DFT results

* CCl4 in I-42m: DD-r2SCANH+SOC calculated direct band gap 8.796 eV, median energy of optical transitions 15.82 eV
* ordered Ti0.25Zr0.75SSe in P3m1: HSE06+D3(BJ) calculated direct band gap 1.045 eV
* Ba2ZnO3 in Immm: DSH calculated direct band gap 3.234 eV
* In2O3 in Pnma: HSE06 calculated direct band gap 1.685 eV; vs experiment: In2O3 (cubic, Ia-3): band gap = 2.8 eV (direct)
* SO2 in P21: CAM-B3LYP calculated direct band gap 8.314 eV
* NaBeP in P63/mmc: LDA calculated direct band gap 1.816 eV
* ordered Rb0.5Na0.5ScS2 in P-6m2: HSE06 calculated direct band gap 3.600 eV
* CaIn2As2 in P63/mmc: HSE06 calculated direct band gap 0.499 eV
* LaTaO4 in Cmc21, uniaxial [100] strain of +1.5%: HSE06 calculated direct band gap 4.820 eV
* SrPbMgH6 in P3m1, +3.6% shear strain between [0001] and [1-100]: optB86b-vdW calculated direct band gap 2.221 eV
* CH3N3O2Se in P-1: DSH calculated direct band gap 7.286 eV
* AgPbSeF in P4/nmm: HSE06 calculated direct band gap 2.401 eV
* β-Li3N, sheared by +1.5% between the [11-20] and [1-100] axes: HSE06 calculated direct band gap 3.367 eV, hole effective mass mh* harmonically averaged over directions 1.122 m0, strain energy per atom 0.553 meV per atom, τ 0.726 GPa
* Rb3KIn4Sb4H4 in R3m: r2SCAN+rVV10 calculated direct band gap 1.087 eV
* Na2BeGeAs2 in P3m1: HSE06 calculated direct band gap 1.726 eV, median energy of optical transitions 4.144 eV
* kesterite-type Cu2ZnSnS4, uniaxial ε_[110] = -3.6%, ε⊥ = 0: SG4 calculated direct band gap 0.229 eV
* wurtzstannite Cu2ZnGeS4, uniaxial [010] strain of -0.8%: HSE06 calculated direct band gap 1.845 eV; vs experiment: unstrained Cu2ZnGeS4 (Pmn21): smallest direct gap = 2.38 eV (300 K, electrolyte electroreflectance)
* chalcopyrite CuBSe2 in I-42d: r2SCANh calculated direct band gap 2.319 eV, median energy of optical transitions 5.768 eV
* Hg2CdSTe2 in I-4m2: HSE06 calculated direct band gap 0.531 eV
* ordered BeGeP1.5As0.5 in C2: PBEsol calculated direct band gap 1.017 eV
* C13H10N4Te5 in C2, +1.5% biaxial strain in the (010) plane: RS-DDH calculated direct band gap 2.660 eV
* Li2BaSnSTeSe2 in Cm: PBEsol calculated direct band gap 1.230 eV
* CsGeO6Cl in P312, uniaxial ε_[11-20] = +1.6%, ε⊥ = 0: r2SCAN0 calculated direct band gap 5.306 eV
* C29H23OP in Cc, at 1 GPa: r2SCAN+D3(BJ) calculated direct band gap 3.728 eV
* TaFeSb in P63mc: r2SCAN+SOC (remark: doubtful: the gap is so narrow that the bands may be crossed or inverted) calculated direct band gap 0.343 eV
* InGa2TeSe2 in P3m1, at 1 GPa: r2SCAN calculated direct band gap 0.564 eV
* BaPtO3 in P63/mmc: HSE06 calculated direct band gap 3.843 eV
* Sr2SiTeSe3 in P21/m: HSE06 calculated direct band gap 2.481 eV
* GeCl3 in R-3, at 3 GPa: GLLB-SC calculated direct band gap 5.572 eV
* C7H4Cl2O in P21, -1.5% biaxial strain in the (001) plane: HSE06+D3 calculated direct band gap 3.811 eV, strain energy per atom 0.397 meV per atom, mean in-plane normal stress in the tension-positive convention -0.184 GPa
* CaBiSe2Br in C2/m, (001) plane strained biaxially by +1.5%, remaining dimensions unchanged: HSE06 calculated direct band gap 2.439 eV
* C4H5NO4S in P-1, (100) plane strained biaxially by +1%: HSE06+D3(BJ) calculated direct band gap 4.915 eV